[DFT-LDA] Ga2Ag2ZrSr (Imm2): density of states within about 0.2 eV of the Fermi level = 0.692 states/eV per atom
[SevenNet-l3i5 (machine-learned potential)] Ni2Pd (P-3m1): volume = 12.7 Å³ per atom
[DFT (PBE)] germanium-III, (001) surface, 9.0 Å film, hydrogen-capped: electron affinity = 3.82 eV
[DFT (PBEsol)] ordered AlP0.5As0.5 (P3m1), Hg substitutional on Al (next to 3 As and 1 P), 1 in 18 (remark: doubtful: it includes the strain energy of another functional's geometry): substitution energy = 2.06 eV
[DFT (PBEsol)] HfSnS4 (Imma), (110) surface, 5.1 Å film: mean distance to the nearest neighbour = 2.399 Å, distance between the film's outermost nuclei = 3.488 Å, shortest distance between two atoms = 2.367 Å
[PET-OMAD-S (machine-learned potential)] TlNa4Cl4Br (R-3m): volume = 24.6 Å³ per atom
[DFT (PBEsol)] ordered Zr0.4Ti0.6N (C2/m), neutral Zr vacancy, 30-atom cell: density of states within about 0.4 eV of the Fermi level = 0.320 states/eV per atom
[DFT-LDA] monoclinic sodium hydroxide, neutral O vacancy, 24-atom cell: theoretical widest gap near the Fermi level = 3.345 eV, theoretical gap between filled and empty levels = 3.345 eV
[GW (G0W0@PBEsol)] ordered Ge0.5Si0.5O2 (P2_1/c): theoretical band gap = 5.50 eV
[DFT (PBE)] Al3In3P3SbAs2 (Pm): mean distance from As to its 4 nearest neighbours = 2.616 Å, mean distance from Sb to its 4 nearest neighbours = 2.752 Å
[DFT-LDA] ordered Si1.5Ge1.5N4 (Pm) (remark: doubtful: it includes the strain energy of another functional's geometry): formation energy = -1.00 eV per atom
[DFT (PBEsol)] TeSe (C2), Br substitutional on Te (site 2 of 2), 8.33% Br: theoretical gap between filled and empty levels = 0.000 eV
[DFT-LDA] ordered GeS0.5Se0.5 (P2_1/m), isolated sheet, 1 layer: electron affinity = 3.50 eV
[HSE06+D3(BJ)] monoclinic HfO2 (P21/c), (001) surface, 10.6 Å film: theoretical band gap = 5.85 eV; vs measured: bulk HfO2 (monoclinic, P21/c): band gap 5.7 eV
[PET-OMat-S (machine-learned potential)] chalcopyrite CdSnP2 (I-42d): highest zone-centre vibration of the computed cell = 328.9 cm⁻¹
[r2SCAN meta-GGA] Ni2KSe2 (I4/mmm), (101) surface, 3.7 Å film: work function = 4.39 eV
[PBE+D3(BJ)] MoSeS (molybdenum sulfide selenide) (P-3m1): lattice constant a = 3.212 Å, lattice constant c = 12.41 Å, density = 6.200 g/cm³, mean distance to the nearest neighbour = 2.444 Å, mean spacing of the layers = 6.205 Å
[DFT (PBEsol)] ZnPdZr2 (P4/mmm), (110) surface, 4.8 Å film: density of states within about 0.2 eV of the Fermi level = 1.518 states/eV per atom
[DFT (PBE)] ordered In0.2Ga0.8As (Cm), neutral As vacancy (site 2 of 5), 30-atom cell, from the pure elements (remark: doubtful): formation energy = 3.00 eV
[r2SCAN meta-GGA] NbZrC2 (R-3m), neutral Zr vacancy, 28-atom cell: density of states within about 0.4 eV of the Fermi level = 0.231 states/eV per atom
[DFT (PBE)] InTlIBr (P4mm): volume = 36.3 Å³ per atom
[MACE-MPA-0 (machine-learned potential)] CdPbTe2 (R-3m): bulk modulus = 42 GPa
[revPBE+D3] rutile GeO2 (P42/mnm) (remark: doubtful: it includes the strain energy of another functional's geometry): formation energy = -1.42 eV per atom; vs measured: formation enthalpy -580.1 kJ/mol (298.15 K)
[r2SCAN meta-GGA] ordered Mg0.5Cd0.5S (R3m), (11-20) surface, 4.1 Å film: surface energy = 0.48 J/m²